Within PBE+D3, Sr2HgBi2 (Ibam) is found to have a mean density of states in a window of roughly ±0.4 eV centred on E$_F$ of 0.243 states/eV per atom. monoclinic ordered Hf$_{0.5}$Ti$_{0.5}$Si$_2$ (P2$_1$/m, monoclinic) was studied in WC, where its mean density of states in a window of roughly ±0.4 eV centred on E$_F$ equals 0.263 states/eV per atom. A neutral Al-on-Hf antisite in MgZn2-type HfAl$_2$ (36-atom cell) was studied in LAK, where its mean density of states in a window of roughly ±0.4 eV centred on E$_F$ equals 0.349 states/eV per atom. monoclinic ordered Hf$_{0.5}$Zr$_{0.5}$S$_2$ (C2/m, monoclinic) was studied in PET-OMat-S+D3(BJ) (machine-learned potential), where its formation energy per atom equals -1.69 eV atom⁻¹. Within LDA, a 2D sheet of rhombohedral PbSnBr$_6$ (R3, rhombohedral) (2 layers) is found to have an energy of cleavage of 0.23 J m⁻². Within LDA, Fe3Sn (Fm-3m) is found to have a mean density of states in a window of roughly ±0.2 eV centred on E$_F$ of 0.877 states/eV per atom, a Fermi velocity averaged over the Fermi surface of 3.252 10⁵ m/s, a spin polarization near the Fermi level of -32.82 % and a largest atomic spin magnetic moment of 2.562 μ_B. As measured, Fe3Sn (P63/mmc) has an ordered moment of 2.27 μB (single crystal, for Fe, 2 K, SQUID saturation magnetisation per Fe). N substituting for O (site 1 of 3) in beta-Ga2O3 (C2/m) (1 in 18) was studied in PBE, where its length of lattice vector a equals 12.53 Å, its length of lattice vector b equals 3.095 Å, its lattice parameter c equals 5.852 Å, its average distance from the dopant site to its 3 nearest neighbors equals 1.922 Å and its volumetric strain based on volume per atom equals 0.620 %. Within PBEsol, tetragonal Hf$_4$NbC$_5$ (I4/mmm, tetragonal) is found to have a mean density of states in a window of roughly ±0.2 eV centred on E$_F$ of 0.210 states/eV per atom. triclinic ordered In$_{0.6}$Al$_{0.4}$As$_{0.8}$Sb$_{0.1}$P$_{0.1}$ (P1, triclinic) was studied in PBEsol+D3(BJ), where its average electron effective mass equals 0.04 m₀. tetragonal Ge$_3$C (100) (P$\bar{4}$m2, tetragonal) (5.4 Å film) was studied in PBEsol, where its surface energy per unit area equals 1.10 J m⁻². A 2D sheet of orthorhombic ordered W$_{0.5}$Mo$_{0.5}$S$_{0.5}$Te$_{1.5}$ (Pmc2$_1$, orthorhombic) (1 layer) was studied in MS2 (remark: doubtful: it includes the strain energy of another functional's geometry), where its formation energy per atom equals -0.34 eV atom⁻¹. Within PBE, Hf on the Cr site in fcc chromium(II) hydride (1 in 8) (remark: not the ground state) is found to have a mean density of states in a window of roughly ±0.4 eV centred on E$_F$ of 0.547 states/eV per atom, a spin polarization near the Fermi level of 12.32 % and a largest atomic spin magnetic moment of 1.472 μ_B. A sheet of 1T-TiSe2 (P-3m1) (2 layers) was studied in PBEsol, where its mean density of states in a window of roughly ±0.2 eV centred on E$_F$ equals 0.291 states/eV per atom. tetragonal FeCoNiAl (P4mm, tetragonal) was studied in EAM (force field), where its mean atomic volume equals 12.3 A^3/atom. Within RPBE, tetragonal MgTe$_3$ (100) (P$\bar{4}$2$_1$m, tetragonal) (3.9 Å film) (remark: doubtful: it includes the strain energy of another functional's geometry) is found to have a surface energy per unit area of 0.16 J m⁻². The (010) face of monoclinic cadmium metavanadate (CdV$_2$O$_6$) (C2/m, monoclinic) (3.6 Å film) was studied in PBE+D2 (remark: doubtful: it includes the strain energy of another functional's geometry), where its surface energy per unit area equals 0.52 J m⁻².